r²SCAN+SOC gives RbK2PS4 (space group I-42m) an atomic volume of 31 A^3/atom. In experiments on CuAl2 (I4/mcm), the volume is 14.96 Å³/atom (diffraction). EAM (force field) predicts that fluorite-type CuAl2 (space group Fm-3m) has an atomic volume of 15 A^3/atom. Experimentally, CuO (C2/c) has a volume of 10.13 Å³/atom (diffraction). GGA-PBEsol gives CuO (space group I41/a) an atomic volume of 10 A^3/atom. r²SCAN gives Cs2ZnPbCl6 (space group Fm-3m) an atomic volume of 30 A^3/atom. LDA gives AlBi3Se6 (space group R3m) an atomic volume of 25 A^3/atom. GGA-PBEsol predicts that PbInCuTe3Se (space group P1) has an atomic volume of 31 A^3/atom. HSE predicts that SnPb (space group R-3m) (-2% axial strain in the [1-100] direction) has an atomic volume of 38 A^3/atom. WC predicts that SrCd2O3 (space group P-3m1) has an atomic volume of 14 A^3/atom. Experiment gives InAgSe2 (I-42d) a volume of 27.27 Å³/atom (diffraction). r²SCAN gives InAgSe2 (space group Pmn21) an atomic volume of 28 A^3/atom. HSE03+SOC gives Ag2RhBa (space group R-3m) an atomic volume of 26 A^3/atom. rMS-RPBEl predicts that SnGeO2 (space group P21) has an atomic volume of 17 A^3/atom. r²SCAN+D3(BJ) gives Cu2ZnCl4 (space group P-42m) an atomic volume of 21 A^3/atom. HISS+SOC gives SrZrP2O8 (space group P-3) an atomic volume of 14 A^3/atom. HSE predicts that ScMgS2 (space group R-3m) has an atomic volume of 18 A^3/atom. As measured, unstrained TiS2 (C2/m) has a volume of 39.12 Å³/atom (diffraction). rVV10 predicts that TiS2 (space group P63mc) (+1.6% (0001) biaxial strain) has an atomic volume of 20 A^3/atom. HISS gives Al4Cu (space group R-3m) an atomic volume of 15 A^3/atom. HSE predicts that ordered Sn0.25Ge0.75 (space group Imm2) has an atomic volume of 26 A^3/atom. PET-OMat-S (machine-learned potential) gives ordered Mg0.75Zn0.25Se (space group R-3m) (at a pressure of 2.5 GPa) an atomic volume of 20 A^3/atom. r²SCAN predicts that Pd2CaPSb (space group I4mm) has an atomic volume of 20 A^3/atom. Experimentally, TeO2 (P41212) at ambient pressure has a volume of 14.70 Å³/atom (diffraction). GGA-PBEsol predicts that TeO2 (space group Fdd2) (at a pressure of 15 GPa) has an atomic volume of 12 A^3/atom. GGA-PBEsol predicts that PtScAs (space group F-43m) has an atomic volume of 19 A^3/atom. GGA-PBEsol predicts that CaV2O6 (space group C2/m) has an atomic volume of 15 A^3/atom. GGA-PBEsol gives Mo3Nb (space group P4/mmm) an atomic volume of 16 A^3/atom. rVV10 gives Cu3Nb (space group Pm-3m) an atomic volume of 14 A^3/atom.